First-principles data

Sr2TiNbO6 (space group P4/mmm), (110) plane strained biaxially by -1.6% by PBEsol → volume 12.1 Å3/atom
FeCl2 (space group P42/mnm), (001) plane strained biaxially by -0.8% by PET-OMat-S (machine-learned potential) (remark: not the ground state) → volume 21.0 Å3/atom [lab value: unstrained FeCl2 (R-3m): volume 21.91 Å³/atom (diffraction)]
ordered Cd0.2Mg0.8O (space group I-4m2), (001) plane strained biaxially by -0.8% by SCAN → volume 12.5 Å3/atom
CoNiO2 (space group P2/m), (010) plane strained biaxially by -2% by PBE → volume 9.2 Å3/atom
KCuO (space group I4/mmm) by r2SCAN+D3(BJ)-ATM+SOC → volume 19.2 Å3/atom [lab value: volume 19.82 Å³/atom (diffraction)]
GaAs by GFN1-xTB (tight binding) → volume 24.1 Å3/atom [lab value: volume 22.59 Å³/atom (diffraction)]
Fe2Co3Ni3 (space group P-4m2), -3% biaxial strain in the (001) plane by MEAM (force field) → volume 11.0 Å3/atom
dyscrasite (Ag3Sb) (space group Pmm2) by r2SCAN → volume 19.7 Å3/atom [lab value: volume 18.93 Å³/atom (diffraction)]